DFT results

In experiments on AgAlS2 (I-42d), the band gap is 3.13 eV (chalcopyrite). According to QSGW with the vertex, chalcopyrite AgAlS2 (I-42d) has a bandgap Eg (QSGW + vertex) of 3.71 eV and a smallest direct gap in vertex-corrected quasiparticle self-consistent GW of 3.71 eV. At the QSGW with the vertex level, Pb4Zr3TiO12 (I4mm) shows a bandgap Eg (QSGW + vertex) of 4.58 eV. According to QSGW with the vertex, Si3As4 (P-43m, no. 215) has a bandgap Eg (QSGW + vertex) of 1.14 eV and a smallest direct gap in vertex-corrected quasiparticle self-consistent GW of 1.20 eV. At the QSGW with the vertex level, Be2ZnSe3 (Cc, no. 9) shows a bandgap Eg (QSGW + vertex) of 4.44 eV and a smallest direct gap in vertex-corrected quasiparticle self-consistent GW of 4.73 eV. Experiment gives ZrGeTe4 (Cmc21) an optical gap of 0.5 eV (roughly, an indirect gap, at room temperature, from a Tauc plot, on bulk flakes). At the QSGW with the vertex level, ZrGeTe4 (Cmc21, no. 36) shows a bandgap Eg (QSGW + vertex) of 0.82 eV and a smallest direct gap in vertex-corrected quasiparticle self-consistent GW of 0.95 eV. According to QSGW with the vertex, GeSiS4 (I-4, no. 82) has a bandgap Eg (QSGW + vertex) of 4.44 eV and a smallest direct gap in vertex-corrected quasiparticle self-consistent GW of 4.62 eV. According to QSGW with the vertex, ZnScGaO4 (R3m) has a bandgap Eg (QSGW + vertex) of 5.57 eV and a smallest direct gap in vertex-corrected quasiparticle self-consistent GW of 5.57 eV. At the QSGW with the vertex level, Sc4N2S3 (C2/m, no. 12) shows a bandgap Eg (QSGW + vertex) of 2.98 eV and a smallest direct gap in vertex-corrected quasiparticle self-consistent GW of 3.00 eV. According to QSGW with the vertex, Ga2BeGeN4 (I-42m, no. 121) has a bandgap Eg (QSGW + vertex) of 4.61 eV and a smallest direct gap in vertex-corrected quasiparticle self-consistent GW of 4.61 eV. According to QSGW with the vertex, orthorhombic indium vanadate has a bandgap Eg (QSGW + vertex) of 5.86 eV and a smallest direct gap in vertex-corrected quasiparticle self-consistent GW of 5.89 eV. At the QSGW with the vertex level, spinel ZnIn2O4 (Fd-3m) shows a bandgap Eg (QSGW + vertex) of 4.17 eV and a smallest direct gap in vertex-corrected quasiparticle self-consistent GW of 4.20 eV. In the lab, Sn2S3 (Pnma) shows a band gap of 1.09 eV. According to QSGW with the vertex, ottemannite tin sesquisulfide has a bandgap Eg (QSGW + vertex) of 1.37 eV and a smallest direct gap in vertex-corrected quasiparticle self-consistent GW of 1.43 eV. According to QSGW with the vertex, PbB2Se4 (I422, no. 97) has a bandgap Eg (QSGW + vertex) of 3.21 eV and a smallest direct gap in vertex-corrected quasiparticle self-consistent GW of 3.30 eV. At the QSGW with the vertex level, orthorhombic BiSbSe3 (Pnma) shows a bandgap Eg (QSGW + vertex) of 1.45 eV and a smallest direct gap in vertex-corrected quasiparticle self-consistent GW of 1.52 eV. According to QSGW with the vertex, In2GeSe4 (C2/m) has a bandgap Eg (QSGW + vertex) of 0.72 eV and a smallest direct gap in vertex-corrected quasiparticle self-consistent GW of 1.05 eV.